Compound	Symmetry	System	Theory	Remark	Result	expt.
Ni7Pd3	P-6m2, no. 187	Ag dopant on a Ni site (Ag_Ni) (site 2 of 4), 14.3% Ag	HSE06	doubtful: the cell isn't fully relaxed	N(E) within ~0.4 eV of E_F 0.400 states/eV per atom; DOS spin polarization near E_F -35.51 %; total magnetization of the cell 6.801 μB; maximum atom-resolved spin moment 1.338 μB	-
Al6CuAg	Fm-3m, no. 225	neutral Al-on-Cu antisite (Al_Cu), 32-atom cell	PBEsol	-	N(E) within ~0.4 eV of E_F 0.402 states/eV per atom	-
Cu3CoZr4	Pmm2, no. 25	-	rMS-RPBEl	-	N(E) within ~0.4 eV of E_F 0.972 states/eV per atom	-
Ta5NbW6	Immm	-	r²SCAN	-	N(E) within ~0.4 eV of E_F 0.733 states/eV per atom	-
MgPt2Ni	P4/mmm	neutral Mg vacancy, 32-atom cell	r2SCAN+rVV10	-	N(E) within ~0.4 eV of E_F 0.675 states/eV per atom; DOS spin polarization near E_F -37.57 %; maximum atom-resolved spin moment 0.933 μB	-
TiAl3-type InPd3	I4/mmm, no. 139	Re dopant on a Pd site (Re_Pd) (site 2 of 2), 1 in 24	HSE06	-	N(E) within ~0.4 eV of E_F 0.385 states/eV per atom	-
Ga2CuTa	P4/mmm, no. 123	Hf dopant on a Ta site (Hf_Ta), 1 in 8	HSE06	-	N(E) within ~0.4 eV of E_F 0.175 states/eV per atom	-
Ge2BiInTe5	P3m1, no. 156	Si dopant on an In site (Si_In), 1 in 4	r2SCAN+rVV10	-	N(E) within ~0.4 eV of E_F 0.221 states/eV per atom	-
RhMg4Ca	Pmma, no. 51	neutral Ca vacancy (V_Ca), 48-atom cell	PBEsol	-	N(E) within ~0.4 eV of E_F 0.534 states/eV per atom	-
Ga5N3P2	R3m, no. 160	Eu dopant on a Ga site (Eu_Ga) (site 3 of 5), 1 in 15	HSE06	doubtful: the cell's symmetry or starting geometry may have kept it from a lower structure	N(E) within ~0.4 eV of E_F 0.085 states/eV per atom; DOS spin polarization near E_F 36.35 %	-
delta′-dititanium nitride	I41/amd, no. 141	vanadium dopant on a Ti site, 5% V	HSE06	-	N(E) within ~0.4 eV of E_F 0.323 states/eV per atom	-
V2WO6	P42/mnm, no. 136	-	AM05	-	N(E) within ~0.4 eV of E_F 0.580 states/eV per atom; DOS spin polarization near E_F 42.28 %; maximum atom-resolved spin moment 1.418 μB	ordered moment 0.9 μB (for V, neutron powder diffraction)
manganese monoboride	Cmcm, no. 63	Ti dopant on a Mn site (Ti_Mn), 1 in 12	PBEsol	-	N(E) within ~0.4 eV of E_F 0.643 states/eV per atom; DOS spin polarization near E_F 18.80 %; total magnetization of the cell 15.97 μB; maximum atom-resolved spin moment 1.616 μB	-
D022 titanium trialuminide	-	Ag dopant on a Ti site (Ag_Ti), 1 in 16	HSE12s	-	N(E) within ~0.4 eV of E_F 0.338 states/eV per atom	-
Cu6Pt5	P1, no. 1	-	BEEF-vdW	-	N(E) within ~0.4 eV of E_F 0.698 states/eV per atom	-
Nb3Ir	Pm-3n	-	PBEsol	-	N(E) within ~0.4 eV of E_F 0.766 states/eV per atom	-
Co9Fe	P-6m2, no. 187	-	rVV10	-	N(E) within ~0.4 eV of E_F 1.117 states/eV per atom; DOS spin polarization near E_F -41.38 %; maximum atom-resolved spin moment 2.300 μB	-
InCa3NSb2	Immm, no. 71	-	r2SCAN+SOC	-	N(E) within ~0.4 eV of E_F 0.116 states/eV per atom	-
Zr3Se2	I4/mmm	-	r2SCAN+SOC	-	N(E) within ~0.4 eV of E_F 0.417 states/eV per atom	-
Ni4RuSi10	R-3m, no. 166	-	r²SCAN	-	N(E) within ~0.4 eV of E_F 0.240 states/eV per atom	-
Ga4AuPd3La2	P-4m2, no. 115	neutral Ga vacancy (V_Ga) (site 2 of 3), 30-atom cell	r²SCAN	-	N(E) within ~0.4 eV of E_F 0.631 states/eV per atom	-
Ni11CoFe4	P4/mmm, no. 123	Cu dopant on a Fe site (Cu_Fe) (site 3 of 3), 25% Cu	optB88-vdW	-	N(E) within ~0.4 eV of E_F 0.944 states/eV per atom; DOS spin polarization near E_F -56.01 %; total magnetization of the cell 16.25 μB; maximum atom-resolved spin moment 2.775 μB	-
Nb2Co2Al	C2/m	-	HSE06	-	N(E) within ~0.4 eV of E_F 0.623 states/eV per atom	-
Zr4CN3	P4/mmm, no. 123	S dopant on a C site (S_C), 1 in 4	r²SCAN	-	N(E) within ~0.4 eV of E_F 0.298 states/eV per atom	-
Sn6InCuAu4	R3, no. 146	neutral Au vacancy (V_Au) (site 4 of 4), 24-atom cell	PBEsol+D3(BJ)	-	N(E) within ~0.4 eV of E_F 0.409 states/eV per atom	-
Ga3MnY2	P63/mmc, no. 194	Cu dopant on a Mn site (Cu_Mn), 16.7% Cu	r²SCAN	-	N(E) within ~0.4 eV of E_F 0.553 states/eV per atom; DOS spin polarization near E_F 7.30 %; total magnetization of the cell 16.85 μB; maximum atom-resolved spin moment 3.854 μB	-
Cu2Ni7La3	C2/m, no. 12	-	PBEsol	-	N(E) within ~0.4 eV of E_F 0.657 states/eV per atom	-
Al4Pt3IrY2	P-4m2, no. 115	Sn dopant on an Al site (Sn_Al) (site 1 of 3), 1 in 16	HSE06	-	N(E) within ~0.4 eV of E_F 0.430 states/eV per atom	-
Al3InN3As	Pm, no. 6	Te dopant on an As site (Te_As), 1 in 4	PBEsol	-	N(E) within ~0.4 eV of E_F 0.103 states/eV per atom	-
NbPt2	Fmmm	-	r2SCAN-L	-	N(E) within ~0.4 eV of E_F 0.466 states/eV per atom	-
NbIr	P4/mmm	-	optB88-vdW	-	N(E) within ~0.4 eV of E_F 0.832 states/eV per atom	-
Ba2AuSb	P4/mmm	-	LDA	-	N(E) within ~0.4 eV of E_F 0.392 states/eV per atom	-